DFT results

1. rhombohedral CdHg₃ZnS₅ (R3m), at p = 1 GPa: PBEsol min. optical phonon freq. at Γ (imag. as negative) 19.49 cm^-1
2. rhombohedral LiCaCl₃ (R3c): r2SCAN a 6.669 angstrom, unit-cell parameter c 18.19 angstrom, density 2.180 g/cc, mean NN distance 2.535 angstrom, average distance from Cl to its 4 nearest neighbors 2.683 angstrom
3. ZrAgCu4 (F-43m): HSE06 near-Fermi-level density of states (DOS, window half-width ≈ 0.2 eV) 0.414 states/eV per atom
4. tetragonal Ag₂CdSiTe₄ (I4̄2m): WC calculated band gap 0.18 eV
5. orthorhombic Ag₃Al (Pmm2): PBEsol e-ph coupling constant 0.358, electronic mean free path at T = 300 K 15.21 nm
6. Sn6S3TeSe2 (Cm): HSE06 ΔHf -0.33 eV per atom
7. orthorhombic Cs₂AgAuTiS₄ (C222), at p = 0.5 GPa: PBEsol min. optical phonon freq. at Γ (imag. as negative) 34.07 cm^-1, mean clamped-ion dielectric constant 5.784, isotropically averaged refractive index n(λ → ∞) 2.405
8. monoclinic SrWO₄ (P2/c): PBEsol average Sr-site bond length (6 nearest neighbors) 2.505 angstrom
9. monoclinic NaAsS₂ (C2/c): r2SCAN atomic volume 22.5 Å³/atom [measured: NaAsS2 (P21/c): volume = 23.13 Å³/atom (diffraction)]
10. trigonal HfSnS₂Te₂ (P3m1): r2SCAN+rVV10 atomic volume 27.5 Å³/atom
11. orthorhombic W₂N (Pmmn): r2SCAN density 17.50 g/cc, mean NN distance 2.134 angstrom, a 2.875 angstrom, length of lattice vector b 4.186 angstrom, unit-cell parameter c 6.021 angstrom, average distance from the W site to the atoms in its nearest-neighbour shell 2.175 angstrom [measured: W2N (cubic, Fm-3m): density = 17.7 g/cm³]
12. cubic SnZn₃Te₄ (P4̄3m): HSE06 (remark: without LO-TO splitting) highest Γ-point phonon frequency 158 cm^-1
13. monoclinic HfZrTiSe₄S₂ (Cm): rev-vdW-DF2 (remark: doubtful: it includes the strain energy of another functional's geometry) ΔHf -1.42 eV per atom
14. rhombohedral Sn₂Ge₂SSe₃ (R3m), under uniaxial strain of -0.75% in the [112̄0] direction: PBEsol (remark: doubtful: it relaxed to a cell whose proportions differ from the given one's by over 8%; without LO-TO splitting) highest Γ-point phonon frequency 219 cm^-1
15. CsI (P63/mmc): LDA (remark: without LO-TO splitting) highest Γ-point phonon frequency 76 cm^-1 [measured: CsI (Pm-3m): highest zone-centre phonon = 63.71 cm⁻¹ (measured phonon dispersion)]
16. monoclinic Si₂Se₂SO (C2): PBEsol static k value 7.7